Computed values

r²SCAN gives La1 N4 Ta5 (I$\bar{4}$m2) a formation energy per atom of -1.1 eV/atom.
r²SCAN predicts that O4 Sc1 Y1 (P2/c) has a formation energy per atom of -3.2 eV/atom.
r²SCAN gives Ba3 Bi4 Sn3 (P2$_1$/m) a formation energy per atom of -0.6 eV/atom.
r²SCAN predicts that YAl3N4 (Cmc21) has a formation energy per atom of -1.6 eV/atom.
r²SCAN gives Mn1 Ti2 W13 (R$\bar{3}$m) a formation energy per atom of 0.0 eV/atom.
r²SCAN+rVV10 predicts that BaGeO2(SO4) (P21) has a formation energy per atom of -2.2 eV/atom.
PBEsol gives Sb4 Sr1 V3 (Fmmm) a formation energy per atom of -0.4 eV/atom.
r²SCAN+rVV10 gives Co1 Fe1 Se3 (R3c) a formation energy per atom of -0.3 eV/atom.
PBEsol gives H2 Ni1 Pd5 Tl2 (P4/mmm) a formation energy per atom of -0.2 eV/atom.
r²SCAN+rVV10 gives Fe1 Hf1 Pd3 Sb4 Sc3 (R3m) a formation energy per atom of -0.9 eV/atom.
r²SCAN+rVV10 predicts that Au3 La1 Ni2 Sb4 (Pm) has a formation energy per atom of -0.4 eV/atom.
r²SCAN gives BaLa3Y2ScHfO12 (P-1) a formation energy per atom of -3.7 eV/atom.
r²SCAN gives SrVO3F (Pnma) a formation energy per atom of -3.2 eV/atom.
r²SCAN+rVV10 predicts that Si2 Sr1 (P6$_3$mc) has a formation energy per atom of -0.3 eV/atom. When Si2 Sr1 (I41/amd) is measured, the formation enthalpy is -120.9 kJ/mol, or -0.4177 eV/atom (298 K, Knudsen effusion mass spectrometry and weight loss).
r²SCAN+rVV10 gives La1 Nb1 Se5 V2 (P2$_1$) a formation energy per atom of -1.4 eV/atom.
r²SCAN+rVV10 predicts that Al5 As4 Cd6 Na1 S8 (R3m) has a formation energy per atom of -0.8 eV/atom.
r²SCAN+rVV10 predicts that Y4O5 (Pbca) has a formation energy per atom of -3.6 eV/atom.
r²SCAN gives Lu2 Mo1 O6 (C2/c) a formation energy per atom of -3.2 eV/atom.
r²SCANh gives La1 Nb3 O12 Sr3 (R3) a formation energy per atom of -3.3 eV/atom.
r²SCAN gives Al1 Ge1 Ni1 (P4/nmm) (no spin) a formation energy per atom of -0.3 eV/atom.
r²SCAN gives Al1 La3 O9 Sc2 (P$\bar{3}$c1) a formation energy per atom of -3.7 eV/atom.
r²SCAN predicts that AlCr4Se8 (F-43m) has a formation energy per atom of -0.8 eV/atom.
PBEsol predicts that Hf3 Ni8 Sc5 (Pm$\bar{3}$m) has a formation energy per atom of -0.5 eV/atom.
r²SCAN predicts that Co1 Lu1 (I4$_1$/amd) has a formation energy per atom of -0.1 eV/atom.